## HfPtSe2Te2 (P2/m), at 6 GPa
TPSS results
computed Eg: 0.0 eV

## Ti2PbCaO6 (P4mm, tetragonal)
PBEsol results
formation energy per atom: -2.8 eV per atom

## Pt2LiIn (P4/mmm), on the lattice of Pt2CuIn
PBE results
electronic density of states near the Fermi level (within about 0.2 eV): 0.303 states/eV per atom
mean carrier speed at the Fermi energy: 8.229 10⁵ m/s

## L12 Ir3Nb
r2SCAN+rVV10 results
mean atomic volume: 15 Å^3/atom
measured: volume 14.75 Å³/atom (diffraction)

## GeTiO4 (F-43m, cubic)
r2SCAN results
mean atomic volume: 23 Å^3/atom

## ZrHf2SiO8 (Pm, monoclinic)
PBEsol results
Si-site bond length averaged over the 7 nearest neighbours: 2.060 Å

## InCuAg2 (Pmn21, orthorhombic)
PBE+D3 results
mean atomic volume: 17 Å^3/atom

## Pd5CoFe6 (P4/mmm, tetragonal)
MACE-MPA-0 (machine-learned potential) results
formation energy per atom: 0.0 eV per atom

## CuPtTi2 (P4/mmm, tetragonal)
SevenNet-l3i5 (machine-learned potential) results
C44: 51.43 GPa
Poisson's ratio νH in the Hill approximation: 0.439

## delafossite ScCuO2 (R-3m, rhombohedral)
PBEsol results
formation energy per atom: -2.4 eV per atom

## TaWS4 (P-3m1, trigonal)
rVV10 results
length of lattice vector a: 3.289 Å
c: 24.77 Å
mass density: 7.057 g cm⁻³
average distance from each atom to its closest neighbor: 2.469 Å

## Cd2Sb2O7 (Fd-3m, cubic)
PBE results
remark: doubtful: it includes the strain energy of another functional's geometry
formation energy per atom: -1.3 eV per atom